Calculated properties

Experimentally, undoped MoMgO4 (C2/m) has a band gap of 4.97 eV (single crystal, optical absorption edge). Calculations on magnesium-site lead in wolframite-type MoMgO₄ (1 out of 4) with DD-RSH-CAM yield a calculated widest gap near the Fermi level of 3.251 eV and a calculated gap between filled and empty levels of 3.251 eV. With WC, we obtain for the (112̄0) facet of NiAg₂Cu₄ intermetallic (R3m) (4.0 Å thick film) a largest spin moment on one atom of 0.676 μB. Calculations on the (11-20) surface of Hf2CSn (R3m) (8.2 Å film) with HSEsol (remark: doubtful: it includes the strain energy of another functional's geometry) yield a surface energy of 2.35 J/m2. With vdW-DF2, we obtain for Au substituting for Si in SiC2N4 (Pn-3m) (1 in 8) (remark: doubtful: it includes the strain energy of another functional's geometry) a substitution energy of 9.61 eV.